{"compound": "V₃N₂", "space_group": "R3̄c", "method": "LDA", "cell volume per atom [Å3/atom]": 9}
{"compound": "BeO (beryllium oxide)", "space_group": "F4̄3m", "method": "HSE06", "cell volume per atom [Å3/atom]": 7, "measured": "BeO (P63mc): volume 6.90 Å³/atom (diffraction)"}
{"compound": "Pb2SeTe", "space_group": "Pmm2", "method": "HSE06", "cell volume per atom [Å3/atom]": 33}
{"compound": "In₂Ga₂Al₂SbAs₅", "space_group": "P1", "method": "r²SCAN", "cell volume per atom [Å3/atom]": 26}
{"compound": "HfRhPtPd", "space_group": "Pmmm", "method": "GGA-PBEsol", "cell volume per atom [Å3/atom]": 15}
{"compound": "LiInTe₂ (lithium indium telluride)", "space_group": "P3̄m1", "system": "P = 4 GPa", "method": "HSE06", "cell volume per atom [Å3/atom]": 25}
{"compound": "Sr2Ru4Ge2AsP", "space_group": "Amm2", "system": "+2% biaxial strain in the (100) plane", "method": "r²SCAN", "cell volume per atom [Å3/atom]": 19}
{"compound": "HgF", "space_group": "I4/mmm", "method": "LDA", "cell volume per atom [Å3/atom]": 16, "measured": "volume 18.25 Å³/atom (diffraction)"}
{"compound": "ordered WSi₀.₅Ge₀.₅", "space_group": "P2/m", "method": "OFR2", "cell volume per atom [Å3/atom]": 15}
{"compound": "WRh₃", "space_group": "P6₃/mmc", "method": "PET-OMAD-S (machine-learned potential)", "cell volume per atom [Å3/atom]": 14, "measured": "volume 14.00 Å³/atom (diffraction)"}
{"compound": "GaP", "space_group": "P63/mmc", "system": "at 2 GPa", "method": "PET-OMat-S (machine-learned potential)", "cell volume per atom [Å3/atom]": 17, "measured": "GaP (F-43m) at ambient pressure: volume 20.24 Å³/atom (diffraction)"}
{"compound": "CaFe2O4-type strontium scandate", "method": "HSE06", "cell volume per atom [Å3/atom]": 12}
{"compound": "InB6P7", "space_group": "Imm2", "method": "r²SCAN+D3(BJ)-ATM", "cell volume per atom [Å3/atom]": 13}
{"compound": "Sr₅CaO₆", "space_group": "C2/m", "method": "rigid-ion Morse (force field)", "cell volume per atom [Å3/atom]": 16}
{"compound": "Ti4N3", "space_group": "Cmmm", "system": "-0.75% uniaxial strain along [010]", "method": "r²SCAN", "cell volume per atom [Å3/atom]": 11}
{"compound": "hcp Ag", "space_group": "P63/mmc", "system": "-2% biaxial strain in the (11-20) plane", "method": "HSEsol", "cell volume per atom [Å3/atom]": 17, "measured": "unstrained Ag (P63/mmc): volume 17.81 Å³/atom (diffraction)"}
{"compound": "Cs₂SrCdCl₆", "space_group": "Fm3̄m", "system": "(110) in-plane biaxial strain of -1.6%", "method": "mBEEF", "cell volume per atom [Å3/atom]": 33}
{"compound": "NbP", "space_group": "Pnma", "method": "HSE06", "cell volume per atom [Å3/atom]": 16}
{"compound": "SnZn₄Te₂Se₃", "space_group": "Cm", "method": "PET-OMAD-S (machine-learned potential)", "cell volume per atom [Å3/atom]": 26}
{"compound": "MoPt2-type VNi₂", "system": "+3% uniaxial deformation along [001]", "method": "PET-OMAD-S (machine-learned potential)", "cell volume per atom [Å3/atom]": 11, "measured": "unstrained VNi2 (Immm): volume 11.57 Å³/atom (diffraction)"}
{"compound": "Al₃B₂P₃As₂", "space_group": "R3m", "system": "(0001) in-plane biaxial strain of -1.5%", "method": "MACE-MPA-0 (machine-learned potential)", "cell volume per atom [Å3/atom]": 18}
{"compound": "LaRu₂SiAs", "space_group": "I4mm", "system": "(001) in-plane biaxial strain of +0.5%", "method": "GGA-PBEsol", "cell volume per atom [Å3/atom]": 18}
{"compound": "RbKI2O6", "space_group": "Pm", "method": "HSE06", "cell volume per atom [Å3/atom]": 18}
{"compound": "Li2TlAs", "space_group": "Fm-3m", "method": "r²SCANh", "cell volume per atom [Å3/atom]": 19}
{"compound": "ZrAgGa", "space_group": "Amm2", "method": "HSE06", "cell volume per atom [Å3/atom]": 18}
{"compound": "ordered Mg₀.₇₅Hg₀.₂₅Se", "space_group": "P4̄3m", "system": "(111) in-plane biaxial strain of +1.6%", "method": "PET-MAD-S 1.6 (machine-learned potential)", "cell volume per atom [Å3/atom]": 28}
{"compound": "ordered Ta₀.₅Nb₀.₅V₅", "space_group": "C2/m", "method": "r²SCAN", "cell volume per atom [Å3/atom]": 14}
{"compound": "Cs₂POF₅", "space_group": "I4mm", "method": "SevenNet-l3i5 (machine-learned potential)", "cell volume per atom [Å3/atom]": 21}
{"compound": "MgPbTi₂O₆", "space_group": "Pmm2", "method": "r²SCAN", "cell volume per atom [Å3/atom]": 13}
{"compound": "TaNbMn", "space_group": "Ima2", "method": "GGA-PBEsol", "cell volume per atom [Å3/atom]": 16}
{"compound": "Ca₄N₂HCl", "space_group": "R3̄m", "method": "PBE0", "cell volume per atom [Å3/atom]": 18}
{"compound": "BaAg₂Sn₂", "space_group": "I4/mmm", "system": "(100) in-plane biaxial strain of +0.75%", "method": "r²SCAN", "cell volume per atom [Å3/atom]": 27, "measured": "unstrained BaAg2Sn2 (I4/mmm): volume 26.26 Å³/atom (diffraction)"}